Simulation summary

Compound; Space group; System; measured; Theory; Average volume per atom [Å³ per atom]
Na2Al2SSe3; C2; -; -; PBEsol; 25
Mg2Ti2Au2AgZn; P-4m2; -; -; PBEsol; 17
ZnSnSSe; P2/m; -; -; PBEsol; 21
In4PNSb2; Amm2; -; -; HSE06; 27
V5Al; Cmmm; -; -; PET-OMat-S (machine-learned potential); 14
CdZn4S3Te2; R3m; under biaxial strain of +0.75% in the (11-20) plane; -; Stillinger-Weber (force field); 24
orthorhombic Cu2GeSe3; -; under biaxial strain of +1% in the (010) plane; unstrained Cu2GeSe3 (Cc): volume = 21.48 Å³/atom (293 K, diffraction); HSE06; 22
Nb3Cu2Al; P4/mmm; -; -; r2SCAN-L; 16
LaRh2GeP; I4mm; -; -; PET-OMAD-S (machine-learned potential); 17
GaAl7N8; Cmmm; under biaxial strain of +1% in the (001) plane; -; PET-OMat-S (machine-learned potential); 9
CaScRh2; P4/mmm; -; -; PBEsol; 18
2H-NbS2; P63/mmc; +1% uniaxial strain along [11-20]; -; HSE06+D3(BJ); 18
SiSSe; C2/m; at a pressure of 2 GPa; -; HSE06+D3; 24
rock-salt BaO; -; under biaxial strain of +0.5% in the (001) plane; -; LDA; 21
Si5CGe4; I-4m2; at a pressure of 3 GPa; -; r²SCAN; 18
SrVNO2; P4mm; -; -; PET-OMAD-S (machine-learned potential); 12